## triclinic Ca2Zn7F18 (space group P-1, No. 2)
r2SCAN meta-GGA results
volume per atom: 12 Å³ per atom

## rhombohedral Pb2AcPaS6 (space group R3, No. 146)
r²SCAN+rVV10 results
volume per atom: 29 Å³ per atom

## SrPd3P (space group P4mm)
r2SCAN meta-GGA results
imaginary part of the interband dielectric function at 0.5 eV: 17
imaginary part of the interband dielectric function at 0.75 eV: 13
imaginary part of the interband dielectric function at 1 eV: 9.6
imaginary part of the interband dielectric function at 1.25 eV: 17
imaginary part of the interband dielectric function at 1.5 eV: 19
imaginary part of the interband dielectric function at 2 eV: 17

## monoclinic Li4HfVO6 (space group C2, No. 5)
r²SCAN+U results
heat of formation: -2.7 eV per atom

## monoclinic IrPdPt (space group C2/m, No. 12)
r2SCAN meta-GGA results
ρ × λ (worst axis): 10.4 ×10⁻¹⁶ Ω m²

## monoclinic zinc tungstate (ZnWO4) (space group P2_1/c, No. 14)
r2SCAN meta-GGA results
shear modulus of elasticity: 84.6 GPa
Young's modulus: 220 GPa
Poisson's ratio: 0.30
crystallographic density D_x: 7.80 g/cm^3
modulus of hydrostatic compression: 182 GPa
elastic anisotropy (universal index): 1.7
measured: ZnWO4 (P2/c): density = 7.87 g/cm³; ZnWO4 (wolframite, P2/c): bulk modulus = 145 GPa (powder, high-pressure x-ray diffraction)

## monoclinic K2Co(SeO4)2·6H2O (space group P2_1/c, No. 14)
r²SCAN+U results
bulk modulus B_0: 27 GPa

## hexagonal YVN2 (space group P6_3/mmc, No. 194)
r2SCAN meta-GGA results
mean Bader basin volume V_Bader of Y: 11.7 Å^3
mean Bader basin volume V_Bader of V: 9.1 Å^3
mean Bader basin volume V_Bader of N: 12.1 Å^3

## rhombohedral Fe2Ni3 (space group R-3m, No. 166)
r2SCAN meta-GGA results
shear modulus of elasticity: 74.6 GPa
Young's modulus: 199 GPa
Poisson's ratio: 0.33
crystallographic density D_x: 8.63 g/cm^3
modulus of hydrostatic compression: 195 GPa
elastic anisotropy (universal index): 2.2

## rhombohedral FrBS2 (space group R-3c, No. 167)
r²SCAN+rVV10 results
n(B 2p) per atom summed over filled states: 2.3
n(S 3p) per atom summed over filled states: 4.6
sulfur 3p band centre (filled states only, valence band top at zero): -2.21 eV

## monoclinic Ba2Pt6SnSb (space group C2/m, No. 12)
r2SCAN meta-GGA results
imaginary part of the interband dielectric function at 0.5 eV: 41
imaginary part of the interband dielectric function at 0.75 eV: 32
imaginary part of the interband dielectric function at 1 eV: 30
imaginary part of the interband dielectric function at 1.25 eV: 25
imaginary part of the interband dielectric function at 1.5 eV: 23
imaginary part of the interband dielectric function at 2 eV: 19

## hexagonal BaVS3 (space group P63/mmc)
HSE06 hybrid DFT results
calculated bandgap: 0.0 eV

## tetragonal ordered AlSb0.5As0.5 (space group I-42d, No. 122)
r²SCAN+rVV10 results
mean Bader basin volume V_Bader of Al: 8.6 Å^3
mean Bader basin volume V_Bader of Sb: 46.2 Å^3
mean Bader basin volume V_Bader of As: 39.5 Å^3

## tetragonal Ti5NbZn2 (space group I4/mmm, No. 139)
r2SCAN meta-GGA results
mean imaginary part of the interband dielectric function from 800 to 2500 nm: 38

## BaRhCuZn (space group R3m)
r2SCAN meta-GGA results
g(E_F): 0.48 per eV per atom

## orthorhombic Ni2PdZn8 (space group Cmmm, No. 65)
r2SCAN meta-GGA results
volume per atom: 14 Å³ per atom